Computed values

According to HISS, a film, in (100) orientation, of MgHfBi (~11 Å slab cut parallel to {110} of the tetragonal parent structure, with Al occupying the outermost Mg sites) has a vacuum work function of 4.25 eV. According to PBEsol, the MgCeCu2(10-10) surface (P63/mmc, hexagonal) (3.9 Å thin film) has a vacuum work function of 2.83 eV. According to PBEsol, the neutral sulfur vacancy (site 4 of 5) in a sheet of NbW2S5Te (27-atom supercell) (remark: doubtful) has a vacuum work function of 4.93 eV. According to MS-PBEl, the La2InGa(110) surface (P4/mmm, tetragonal) (8.0 Å thin film) has a vacuum work function of 3.22 eV. At the HSE06 level, the (101) surface of SrLa3Zn2 (P4/mmm) (10.9 Å film) shows a vacuum work function of 3.00 eV. According to r2SCAN+rVV10, the (110) surface of YAuAgIn (F-43m) (4.9 Å film) has a vacuum work function of 3.88 eV. At the HSE06 level, the BaAuZn2Si(100) surface (I4mm, tetragonal) (4.4 Å thin film) shows a vacuum work function of 2.93 eV. According to BEEF-vdW, a film, in (110) orientation, of MgPdAuZn (~13 Å thick, outermost Au replaced by Pt) has a vacuum work function of 4.45 eV. At the HSE06 level, the (110) surface of Ca3Ga4Si2 (C2/m) (7.8 Å film) shows a vacuum work function of 4.09 eV. According to PBEsol, the Rh3NiGa2(11-20) surface (P-3m1, trigonal) (6.3 Å thin film) has a vacuum work function of 4.95 eV. At the r2SCAN+rVV10+SOC level, the Rh5CuAl6(001) surface (Immm, orthorhombic) (6.4 Å thin film) shows a vacuum work function of 4.89 eV. According to HSE06, the Cu2In(001) surface (Cmcm, orthorhombic) (10.7 Å thin film) (remark: doubtful) has a vacuum work function of 4.48 eV. At the r2SCAN level, the (100) surface of YRuO3 (Pnma) (11.6 Å film) (remark: doubtful) shows a vacuum work function of 4.26 eV. According to HSE06, the Pt8In(100) surface (I4/mmm, tetragonal) (12.6 Å thin film) has a vacuum work function of 5.20 eV. At the r2SCAN level, the ZrTiSi2(100) surface (Pmn21, orthorhombic) (3.7 Å thin film) shows a vacuum work function of 4.05 eV. At the PBEsol level, the BaLaTe2(11-20) surface (R-3m, rhombohedral) (7.0 Å thin film) shows a vacuum work function of 2.73 eV. According to SOGGA, a film, in (100) orientation, of Hf4TiC5 (thickness ≈ 7 Å, indexed as {310} in the underlying cubic cell, B substituted for the outermost C) has a vacuum work function of 3.86 eV. According to HSE06, the (100) surface of SrPdZnGa2 (I-4m2) (6.6 Å film) has a vacuum work function of 3.47 eV. According to HSE12s, a 2D sheet of NbMo3S8 (Cm, monoclinic) (1L) has a vacuum work function of 6.21 eV. According to PBEsol, the PdAuBi4(010) surface (P21/c, monoclinic) (13.6 Å thin film) has a vacuum work function of 4.01 eV. According to PBEsol, the Nb2Pd(100) surface (Fmmm, orthorhombic) (3.6 Å thin film) has a vacuum work function of 4.08 eV. According to r2SCAN, the Bi2CuO4(100) surface (I4/mmm, tetragonal) (7.8 Å thin film) has a vacuum work function of 5.07 eV. In experiments on Bi2CuO4 (P4/ncc), the work function is 5.79 eV (film, UPS secondary-electron cutoff). At the PBEsol level, the Ru3PtNi2(100) surface (Pmma, orthorhombic) (5.6 Å thin film) shows a vacuum work function of 5.03 eV. According to r2SCAN, a film, in (11-20) orientation, of Ir2CoAl (approximately 8 Å thick) (remark: doubtful) has a vacuum work function of 4.56 eV. At the r2SCAN level, the Hf2InC(11-20) surface (R3m, rhombohedral) (4.9 Å thin film) shows a vacuum work function of 3.65 eV. According to N12, the Pd3AuSn2Sb6(0001) surface (R-3, rhombohedral) (7.5 Å thin film) (remark: doubtful: the k-mesh, or the interpolation on it, may be too coarse) has a vacuum work function of 4.18 eV. At the HSE06 level, the VCoGe(100) surface (Pnma, orthorhombic) (14.9 Å thin film) shows a vacuum work function of 3.97 eV. At the r2SCAN+D3(BJ)-ATM level, the (101) surface of Sc2BiO2 (I4/mmm) (3.5 Å film) shows a vacuum work function of 3.75 eV. According to v2-sregTM, the CaC6(10-10) surface (R-3m, rhombohedral) (5.0 Å thin film) (remark: doubtful) has a vacuum work function of 3.37 eV. According to PBEsol, the Sr2In3(100) surface (Fdd2, orthorhombic) (8.5 Å thin film) has a vacuum work function of 2.88 eV. According to LDA, the Mo3CoNi2Si3(010) surface (Imm2, orthorhombic) (8.1 Å thin film) has a vacuum work function of 4.97 eV. At the r2SCAN+D3(BJ)-ATM level, the (100) surface of RhPdAs (P4/nmm) (9.6 Å film) shows a vacuum work function of 4.77 eV.